Calculated properties

ScNb2Mn3 (P4/mmm, No. 123), under an applied pressure of 8 GPa
functional: GGA-PBEsol
net moment: 0.16 μB per atom

Ta2AlC (R3m)
functional: HSE06 hybrid DFT
remark: without LO-TO splitting
top optical phonon: 690 cm⁻¹

WGe2 (I4/mmm, No. 139)
functional: HSE06 hybrid DFT
energy of formation: 0.05 eV per atom

SrSn2S3 (P-3m1, No. 164)
functional: GGA-PBEsol
elastic Debye temperature: 295.0 K

Fe3N2 (I4/mmm), -0.75% uniaxial strain along [100]
functional: rev-vdW-DF2
remark: not the ground state
density of states within about 0.4 eV of the Fermi level: 1.193 states/eV per atom
largest spin moment on one atom: 2.388 μB

Fr2Na2TeSe (Imma)
functional: r2SCAN meta-GGA
static permittivity: 9.1

BaMgOS (P6_3mc, No. 186)
functional: SevenNet-l3i5 (machine-learned potential)
volume: 23.2 Å³ per atom

Y2Se3 (C2/m, No. 12), +1.5% (001) biaxial strain
functional: PET-OMat-S (machine-learned potential)
remark: without LO-TO splitting
top optical phonon: 209 cm⁻¹

MnZnS2 (P-4m2, No. 115)
functional: rVV10
energy of formation: -0.61 eV per atom

cubic ScF3
functional: r2SCAN+D3(BJ)-ATM
volume: 16.3 Å³ per atom
measured: volume 16.15 Å³/atom (300 K, diffraction)

NaLiSe (F-43m, No. 216)
functional: HSE06 hybrid DFT
computed band gap: 3.52 eV

ordered In0.75Al0.25As0.75Sb0.25 (Pmm2, No. 25)
functional: HSE06 hybrid DFT
computed smallest direct gap: 0.517 eV

HfSn2GeO8 (Cmmm, No. 65)
functional: r2SCAN meta-GGA
mean electron mass: 0.29 electron masses

NbVMo2 (Fm-3m, No. 225)
functional: r2SCAN meta-GGA
electron-phonon coupling constant λ: 0.325
electrons' mean free path at 300 K: 11.55 nm

PtBiS (P2_13, No. 198)
functional: r2SCAN meta-GGA
density of states within about 0.4 eV of the Fermi level: 0.424 states/eV per atom
shear modulus (Hill average): 36.35 GPa
Young's modulus (Hill average): 97.76 GPa
elastic constant C11: 163.2 GPa
elastic constant C12: 75.93 GPa
elastic constant C44: 32.17 GPa

Cu3VO3Te (R3m, No. 160)
functional: r2SCAN meta-GGA
volume: 16.8 Å³ per atom

CaLaAlGaSi2 (C2/m)
functional: r2SCAN+SOC
remark: doubtful: it includes the strain energy of another functional's geometry
energy of mixing from CaLaAl2Si2 and CaLaGa2Si2 in the P-3m1 structure: 1.279 meV/atom

Au2Ge2BiSb (Pm), +1% uniaxial strain along [001], other dimensions held
functional: GGA-PBEsol
remark: without LO-TO splitting
top optical phonon: 155 cm⁻¹

Ir2Au (Fd-3m, No. 227)
functional: r2SCAN meta-GGA
net moment: 0.48 μB per atom

MgZnPbSnS4 (P2/m, No. 10), +2.4% strain applied along the [010] axis
functional: BEEF-vdW
remark: without LO-TO splitting
top optical phonon: 253 cm⁻¹

orthorhombic CuGeO3 (Pmma, No. 51), -1% (001) biaxial strain
functional: rVV10
remark: not the ground state
lowest optical phonon at the zone centre (negative if imaginary): 60.47 cm⁻¹

BaSrCu4 (P6/mmm)
functional: r2SCAN meta-GGA
resistivity times mean free path, ρλ (along c): 32.52 10⁻¹⁶ Ω m²

In2SeCl4 (I4/mmm, No. 139)
functional: GGA-PBEsol
volume: 29.4 Å³ per atom

CoRh7 (Fm-3m, No. 225)
functional: HSE06 hybrid DFT
remark: not the ground state
bulk modulus: 262 GPa

YLuH4S4Cl2 (Pm, No. 6)
functional: BEEF-vdW
volume: 19.4 Å³ per atom

NiCo2GeSi2 (P4mm, No. 99)
functional: HISS
net moment: 0.31 μB per atom

Na2AsPS4 (P1, No. 1)
functional: DFT-LDA
shear modulus (Hill average): 10.56 GPa
Young's modulus (Hill average): 27.71 GPa
highest zone-centre vibration of the computed cell: 500.9 cm⁻¹
Poisson's ratio (Hill average): 0.311
longitudinal speed of sound in a polycrystal: 3.738 km/s
transverse speed of sound in a polycrystal: 1.956 km/s

K3RbBeP2 (R3m, No. 160)
functional: r2SCAN+D3(BJ)-ATM
highest zone-centre vibration of the computed cell: 877.5 cm⁻¹
energy of mixing from Rb4BeP2 and K4BeP2 in the R-3m structure: 6.219 meV/atom

BaLi2HfSe3S (Cm, No. 8)
functional: r2SCAN meta-GGA
mean electron mass: 0.83 electron masses

Sr2NiAuP2 (P-6m2, No. 187)
functional: MGGAC
computed band gap: 0.00 eV

Ga3AlNAs3 (Pm), +1% biaxial strain in the (001) plane, other dimensions held
functional: r2SCAN meta-GGA
energy relative to the unstrained cell: 2.568 meV/atom
mean in-plane stress, positive in tension: 2.091 GPa

2H-TaS2, +3% strain applied along the [11-20] axis
functional: r2SCAN+D3(BJ)
lattice constant c: 12.07 Å
density: 6.933 g/cm³
mean distance to the nearest neighbour: 2.454 Å
shortest distance from S to its first shell of neighbours: 2.454 Å
longest distance from S to its first shell of neighbours: 2.485 Å
mean transverse strain: -0.672 %
measured: unstrained TaS2 (2H, P63/mmc): a = 3.31, c = 12.07 Å; unstrained TaS2 (hexagonal, P63/mmc): density 6.86 g/cm³